DFT results

Compound  Space group  Case  experiment  Functional  Volume per atom [A^3/atom]
HLaRh  No. 63  -  -  r²SCAN  16.6
rhombohedral Bi2Te3  -  spin-restricted  Bi2Te3 (R-3m): volume = 33.87 Å³/atom (diffraction)  r²SCAN+rVV10  35.1
hexagonal GaS  -  -  volume = 21.57 Å³/atom (diffraction)  r²SCAN  22.6
6H-MnO3Sr  -  -  -  r²SCAN+U  11.4
Cu2Te3  No. 12  -  -  r²SCAN+rVV10  25.5
Ag7CuCd4Si4S16  I-4  -  -  r²SCANh  21.8
CoSnTh  No. 189  -  -  r²SCAN  21.0
BeHg3Te4  No. 215  -  -  r²SCANh  31.5
Ag16Hg8Ge7WS32  P1  -  -  r²SCAN  23.3
AgZn2AlO4  I-42m  -  -  r²SCANh  12.0
Ga2ScZn  No. 123  -  -  LDA  15.6
AgF3Mg  No. 167  -  -  r²SCAN+rVV10  11.7